First-principles data

Compound & Symmetry & System & Functional & Remark & Volume [Å³ per atom] & measured \\
\hline
PbZrO3 & Amm2 & -1.5% uniaxial strain along [001] & CHGNet 0.3.0+D3(BJ) (machine-learned potential) & - & 14.9 & unstrained PbZrO3 (Amm2): volume = 14.36 Å³/atom (diffraction) \\
Mg3Cd2Zn3O8 & Cm & - & r2SCAN & - & 12.9 & - \\
LuRuZn4 & F-43m & - & PBEsol & - & 14.7 & - \\
monoclinic C$_6$H$_4$N$_2$Se & P2$_1$/c & at a pressure of 3 GPa & PET-OMAD-S+D3(BJ) (machine-learned potential) & - & 9.7 & C6H4N2Se (P21/c) at ambient pressure: volume = 12.63 Å³/atom (291 K, diffraction) \\
monoclinic Sb$_2$RuFeO$_6$ & Cm & uniaxial strain ε = -4.5% along [100] & CHGNet 0.3.0 (machine-learned potential) & doubtful: it relaxed to a cell whose proportions differ from the given one's by over 8% & 14.3 & - \\
tetragonal TiPt$_5$P & P4/mmm & (001)-plane biaxial strain: +3% & r2SCAN & - & 15.6 & - \\
tetragonal ZrNiGe & P4/nmm & - & r2SCAN & - & 15.8 & - \\
KYFeCl6 & P312 & - & r2SCAN & - & 29.0 & - \\
La2Cu2O5 & Pbam & +0.8% biaxial strain in the (100) plane & PBEsol & - & 12.1 & unstrained La2Cu2O5 (Pbam): volume = 12.44 Å³/atom (10 K, diffraction) \\
monoclinic BaMgAu$_2$Zn & C2 & - & r2SCAN & - & 23.9 & - \\
tetragonal AgHgPS$_4$ & I$\bar{4}$ & - & PET-MAD-S 1.6+D3(BJ) (machine-learned potential) & - & 23.8 & - \\
monoclinic In$_2$Ga$_2$BAs$_5$ & Cm & uniaxial strain ε = -2% along [100] & HSE06 & - & 22.4 & - \\
monoclinic Mg$_2$HgZnSe$_3$S & Cm & at a pressure of 1.5 GPa & MACE-MPA-0 (machine-learned potential) & - & 25.4 & - \\
monoclinic Y$_5$Ge$_2$O$_{12}$ & C2/m & uniaxial strain ε = -3.6% along [100] & MACE-MPA-0 (machine-learned potential) & - & 13.1 & - \\
hexagonal V$_2$GaC & P6$_3$/mmc & uniaxial strain ε = -1% along [1$\bar{1}$00] & r2SCAN & - & 11.7 & - \\
cubic La$_6$LuSe$_8$ & Fm$\bar{3}$m & - & MS-PBEl & - & 29.7 & - \\
orthorhombic MgCuAgI$_4$ & Aem2 & - & GFN1-xTB (tight binding) & - & 34.7 & - \\
hexagonal Ni$_2$B (dinickel boride) & P6$_3$/mmc & - & PBEsol & - & 9.0 & Ni2B (I4/mcm): volume = 8.82 Å³/atom (diffraction) \\
tetragonal SrAg$_2$Pb$_2$ & P4/nmm & - & PBEsol & - & 26.8 & - \\
trigonal Ru$_3$MoN$_2$ & P3m1 & - & MS1 & - & 11.2 & - \\
monoclinic Mg$_2$Y$_2$MnS$_6$ & C2/m & - & MACE-MPA-0 (machine-learned potential) & - & 21.3 & - \\
cubic Hf$_4$GaS$_8$ & F$\bar{4}$3m & - & PBEsol & - & 20.7 & - \\
orthorhombic Sc$_3$CuO & Cmcm & - & PBEsol & - & 15.7 & - \\
hexagonal NaSnBi & P6$_3$mc & - & r2SCAN & - & 33.3 & - \\